Simulation summary

Q: What does r²SCAN give for BaNiO3 (P63mc) (remark: doubtful; without LO-TO splitting)?
A: The top zone-centre optical mode is 648 cm⁻¹.

Q: What does PET-MAD-S 1.6 (machine-learned potential) give for HfNbCu (P4/nmm) (remark: without LO-TO splitting)?
A: The top zone-centre optical mode is 201 cm⁻¹.

Task: estimate the r²SCAN result for Ga2CdO4 spinel (remark: without LO-TO splitting).
Answer: top zone-centre optical mode 720 cm⁻¹

Task: estimate the GGA-PBEsol result for SrSc2O4 (Ama2) (+1% biaxial strain in the (010) plane) (remark: without LO-TO splitting).
Answer: top zone-centre optical mode 722 cm⁻¹

Q: What does SevenNet-l3i5 (machine-learned potential) give for AgRb2F5 (P4/mmm) (remark: without LO-TO splitting)?
A: The top zone-centre optical mode is 458 cm⁻¹.

Task: estimate the r²SCAN result for HfPb2O4 (P4_2/mbc) (at the lattice parameters of Sn2HfO4) (remark: without LO-TO splitting).
Answer: top zone-centre optical mode 664 cm⁻¹

Q: What does GGA-PBEsol give for Au2LaGeSi (I4mm) (remark: without LO-TO splitting)?
A: The top zone-centre optical mode is 353 cm⁻¹.

Task: estimate the MACE-MPA-0 (machine-learned potential) result for Pb3GeO4 (I4mm) (remark: without LO-TO splitting).
Answer: top zone-centre optical mode 460 cm⁻¹

Task: estimate the SG4 result for BiSbO4 (I41/a) (remark: without LO-TO splitting).
Answer: top zone-centre optical mode 690 cm⁻¹
When BiSbO4 (C2/c) is measured, the highest zone-centre phonon is 783 cm⁻¹ (powder, Raman).

Task: estimate the GGA-PBEsol result for InTi4C2S (P-6m2) (remark: without LO-TO splitting).
Answer: top zone-centre optical mode 640 cm⁻¹

Task: estimate the r²SCAN result for δ-Ni2Al3 (-3% axial strain in the [11-20] direction) (remark: without LO-TO splitting).
Answer: top zone-centre optical mode 401 cm⁻¹

Task: estimate the r²SCAN result for MgCO3 (P321) (-1% axial strain in the [0001] direction) (remark: without LO-TO splitting).
Answer: top zone-centre optical mode 1471 cm⁻¹
Experimentally, unstrained MgCO3 (R-3c) has a highest zone-centre phonon of 1446 cm⁻¹ (single crystal, Raman).

Q: What does GGA-PBEsol give for Ga2CaSiN4 (I-42m) (under 12 GPa pressure) (remark: without LO-TO splitting)?
A: The top zone-centre optical mode is 902 cm⁻¹.

Q: What does r²SCAN give for WO2 (Fm-3m) (+0.5% isotropic strain within the (001) plane) (remark: without LO-TO splitting)?
A: The top zone-centre optical mode is 571 cm⁻¹.

Task: estimate the PET-MAD-S 1.6 (machine-learned potential) result for In4K (I4/mmm) (remark: without LO-TO splitting).
Answer: top zone-centre optical mode 162 cm⁻¹

Q: What does GGA-PBEsol give for Zn3CdSe3Te (P3m1) (remark: without LO-TO splitting)?
A: The top zone-centre optical mode is 222 cm⁻¹.

Q: What does HISS give for InTe (Fm-3m) (-3% axial strain along [111] at fixed cross-section) (remark: without LO-TO splitting)?
A: The top zone-centre optical mode is 87 cm⁻¹.

Task: estimate the GFN1-xTB (tight binding) result for fluorite-type NiSi2 (+2% axial strain in the [110] direction) (remark: without LO-TO splitting).
Answer: top zone-centre optical mode 226 cm⁻¹

Q: What does GGA-PBEsol give for Mg5STe4 (Imm2) (remark: without LO-TO splitting)?
A: The top zone-centre optical mode is 328 cm⁻¹.

Q: What does WC give for SrGeSSe (P4/mmm) (remark: without LO-TO splitting)?
A: The top zone-centre optical mode is 276 cm⁻¹.

Q: What does MACE-MPA-0 (machine-learned potential) give for ZnTiB (P-3m1) (remark: without LO-TO splitting)?
A: The top zone-centre optical mode is 796 cm⁻¹.

Q: What does GGA-PBEsol give for AlNb (Fd-3m) (at the lattice parameters of WAl) (remark: without LO-TO splitting)?
A: The top zone-centre optical mode is 363 cm⁻¹.

Q: What does SevenNet-0 (machine-learned potential) give for ZnMnGe (P4/nmm) (remark: not the ground state; without LO-TO splitting)?
A: The top zone-centre optical mode is 228 cm⁻¹.

Task: estimate the PET-OMat-S (machine-learned potential) result for Zn3Au2CuPd6 (Cmmm) (remark: without LO-TO splitting).
Answer: top zone-centre optical mode 210 cm⁻¹

Q: What does r²SCAN give for Ag2POF5 (Imm2) (remark: without LO-TO splitting)?
A: The top zone-centre optical mode is 948 cm⁻¹.

Q: What does DFT-LDA give for SiAsS (P-1) (+2.4% axial strain in the [100] direction) (remark: doubtful: it relaxed to a cell whose proportions differ from the given one's by over 8%; without LO-TO splitting)?
A: The top zone-centre optical mode is 533 cm⁻¹.

Q: What does PET-OMat-S (machine-learned potential) give for Mn2N (P6_3/mmc) (under 4 GPa pressure) (remark: without LO-TO splitting)?
A: The top zone-centre optical mode is 574 cm⁻¹.

Task: estimate the optPBE-vdW result for TlCaSCl (R3m) (remark: without LO-TO splitting).
Answer: top zone-centre optical mode 252 cm⁻¹

Task: estimate the DFT-LDA result for ordered Rb0.5Li0.5O (P6_3/mmc) (remark: without LO-TO splitting).
Answer: top zone-centre optical mode 917 cm⁻¹

Q: What does PET-OMAD-S (machine-learned potential) give for ordered GaP0.6Sb0.4 (R3m) (remark: without LO-TO splitting)?
A: The top zone-centre optical mode is 351 cm⁻¹.

Task: estimate the GGA-PBEsol result for Ba2F2ClBr (P4mm) (remark: without LO-TO splitting).
Answer: top zone-centre optical mode 274 cm⁻¹

Q: What does GGA-PBEsol give for GaOsMoLi (F-43m) (at the lattice parameters of LiMoOsAl) (remark: without LO-TO splitting)?
A: The top zone-centre optical mode is 447 cm⁻¹.